{"formula": "AgScS2", "sg": "Fd-3m", "xc": "r2SCAN, of the electrons alone, at long wavelengths", "birefringence": 0.000, "refractive index": 2.857}
{"formula": "Li3CoMoO5", "sg": "No. 2", "xc": "r2SCAN+U", "calculated least direct gap [eV]": 1.74}
{"formula": "CuAl3P2S2", "sg": "No. 31", "xc": "DFT-r2SCAN", "net moment [μB/atom]": 0.0}
{"formula": "InBr", "sg": "No. 63", "xc": "DFT-HSE06", "calculated least direct gap [eV]": 1.68, "lab value": "smallest direct gap 2.33 eV (2 K, polarised reflection)"}
{"formula": "Sr5Mg6Hg4P10", "sg": "No. 12", "xc": "DD-r2SCANH with spin-orbit coupling", "calculated band gap [eV]": 1.7}
{"formula": "Mg2ZnP2", "sg": "No. 156", "xc": "r2SCAN with independent particles and HSE06's gap, where absorption reaches 1 per μm", "remark": "by direct transitions alone, 0.70 eV above the indirect gap", "photon energy at which absorption reaches 1 per μm [eV]": 2.35}
{"formula": "Nb3GaC2", "sg": "No. 160", "xc": "DFT-r2SCAN", "net moment [μB/atom]": 0.0}
{"formula": "NaLiWO4", "sg": "No. 63", "xc": "DFT-r2SCAN", "volume [Å³/atom]": 13}
{"formula": "ReZn", "sg": "No. 187", "xc": "DFT-PBEsol", "energy of formation [eV/atom]": 0.0}
{"formula": "K3Na3(NO2)Br5", "sg": "No. 1", "xc": "DFT-HSE06", "calculated band gap [eV]": 4.6}
{"formula": "Ga4Se3S", "sg": "P3m1", "xc": "DFT-r2SCAN", "calculated Kane energy of the transition across the least direct gap [eV]": 2.75, "calculated height of the onset of absorption above the band gap [eV]": 0.64}
{"formula": "Na2CaHg", "sg": "No. 59", "xc": "r2SCAN+rVV10", "volume [Å³/atom]": 29}
{"formula": "VCuBe4", "sg": "No. 164", "xc": "DFT-r2SCAN", "density [g/cm³]": 4.49, "energy above competing phases [meV/atom]": 20, "cohesive energy [eV/atom]": 4.14, "states at Fermi level [per eV per atom]": 0.53}
{"formula": "Pd9Hg2Pb", "sg": "No. 107", "xc": "DFT-r2SCAN", "density [g/cm³]": 13.25, "energy above competing phases [meV/atom]": 17, "cohesive energy [eV/atom]": 3.59, "states at Fermi level [per eV per atom]": 0.87}
{"formula": "LaRePO", "sg": "No. 129", "xc": "a learned potential, on a structure that the potential relaxed and DFT didn't", "volume by a learned potential, on a structure that it relaxed and DFT didn't [Å³ per atom]": 17.28, "formation energy by a learned potential, on a structure that it relaxed and DFT didn't [eV per atom]": -1.937, "energy above rivals by a learned potential, on a structure that it relaxed and DFT didn't [meV per atom]": 49}
{"formula": "Zr6CuBi2", "sg": "No. 189", "xc": "DFT-PBEsol", "net moment [μB/atom]": 0.0}
{"formula": "NaTh2S6", "sg": "No. 25", "xc": "r2SCAN+rVV10", "least plasma energy over polarisations [eV]": 0.01, "share of sunlight that a flat surface absorbs [%]": 72, "plasmonic quality −ε1/ε2 at 633 nm": 0.00, "reflectance at 633 nm [%]": 15, "transmittance of daylight through a film 200 nm thick [%]": 39, "contrast of the reflectance between polarisations at 633 nm [points]": 13}
{"formula": "CsNaO", "sg": "No. 62", "xc": "r2SCAN+rVV10", "net moment [μB/atom]": 0.0}
{"formula": "rock-salt SrO", "sg": "Fm-3m", "xc": "DFT-HSE06", "energy of formation [eV/atom]": -2.8, "lab value": "formation enthalpy -592 kJ/mol (NaCl type, 298 K)"}
{"formula": "Y2SnTe", "sg": "R-3m", "xc": "DFT-r2SCAN", "density [g/cm³]": 5.82, "energy above competing phases [meV/atom]": 10, "cohesive energy [eV/atom]": 4.71, "states at Fermi level [per eV per atom]": 0.15}
{"formula": "MgZnNF", "sg": "No. 26", "xc": "DFT-r2SCAN", "density [g/cm³]": 3.10, "cohesive energy [eV/atom]": 3.78}
{"formula": "Na5MgSnSb", "sg": "No. 160", "xc": "r2SCAN+rVV10", "volume [Å³/atom]": 25}
{"formula": "LaPd2Si", "sg": "No. 62", "xc": "DFT-r2SCAN", "energy of formation [eV/atom]": -0.9}
{"formula": "NaPb2BiO6", "sg": "No. 146", "xc": "DFT-r2SCAN", "net moment [μB/atom]": 0.0}